| crystal | space group | system | lab value | theory | remark | result |
|---|---|---|---|---|---|---|
| Ba1 Cd1 Cl2 F2 | R-3m, rhombohedral | lattice parameters set to BaHgF2Cl2 values | - | DFT-PBEsol | doubtful | average Cd-site bond length (2 nearest neighbors) 2.362 Å |
| ZnHgSeTe | P3m1 | - | - | HSEsol | - | theoretical VBM–CBM gap 0.55 eV |
| Mo2 Nb1 Se8 W1 | P-6m2, hexagonal | - | - | GFN1-xTB (tight binding) | doubtful: it relaxed to a cell whose proportions differ from the given one's by over 8%; without LO-TO splitting | highest-frequency Γ mode without LO–TO splitting 302 cm⁻¹ |
| Mg2GeSiO6 | R3 | R3 order with 25% unlike pairs | - | DFT-PBE | - | volume 9.5 Å^3/atom |
| magnesium chloride | P-4m2, tetragonal | - | - | PET-OMat-S+D3(BJ) (machine-learned potential) | - | bulk modulus 17 GPa |
| Ba1 Fe4 P4 Zr1 | C2/m, monoclinic | (100) plane strained biaxially by -1.6% | - | DFT-PBE | - | volume 15.3 Å^3/atom |
| Ag5 O6 Pb2 | P-31m, trigonal | strained +6.75% in shear between [0001] and [11-20] | unstrained Ag5 O6 Pb2 (P-31m): band gap = 0 eV (a metal, no gap) | DFT-r2SCAN | - | theoretical VBM–CBM gap 0.00 eV |
| Ge1 O8 Si3 | C2, monoclinic | (001) plane strained biaxially by -1% | - | rev-vdW-DF2 | - | m_h* (harmonic average over directions) 2.284 m_e |
| Sn1 Ti3 | Fm-3m, cubic | - | - | DFT-PBEsol | - | average DOS within approximately ±0.2 eV of the Fermi level 1.020 states/eV per atom; mean Fermi speed 1.979 10⁵ m/s; spin polarisation near the Fermi level -28.54 %; maximum site-projected spin moment 0.803 μB |
| Cr7 La1 O12 | C2/m, monoclinic | - | - | DFT-r2SCAN | - | net magnetic moment μ 1.05 μ_B/atom |
| rock-salt silver bromide | Fm-3m, cubic | - | AgBr (phase not stated): smallest direct gap = 4.44 eV (4.2 K, exciton peak plus binding energy, optical absorption) | DFT-HSE06 | - | theoretical minimum direct band gap 3.783 eV |
| β-silicon nitride | - | under uniaxial strain of -0.8% in the [0001] direction | unstrained Si3N4 (P63/m): volume = 10.42 Å³/atom (diffraction) | GFN1-xTB (tight binding) | - | volume 11.3 Å^3/atom |
| Au3Ge | Fm-3m | - | - | DFT-r2SCAN | - | cell parameter a 6.587 Å; ρ 15.42 g/cm3; mean nearest-neighbour (NN) spacing 2.852 Å; minimum distance from Ge to its nearest neighbors 2.852 Å; longest center-to-vertex distance in the Ge coordination polyhedron 2.852 Å |
| magnesium silicon nitride | R3m, rhombohedral | - | - | DFT (LDA) | - | elastic stiffness coefficient c33 369.9 GPa; elastic stiffness coefficient c44 59.11 GPa |
| InS | P63/mmc | started as P63/mmc | InS (Pnnm): formation enthalpy = -33 kcal/mol, or -0.716 eV/atom (298 K) | PET-OMAD-S (machine-learned potential) | doubtful: it includes the strain energy of another functional's geometry | ΔE_f -0.53 eV per atom |
| sodium lanthanum titanate | I-42m, tetragonal | at 8 gigapascals | - | DFT-PBEsol | - | volume change -3.988 % |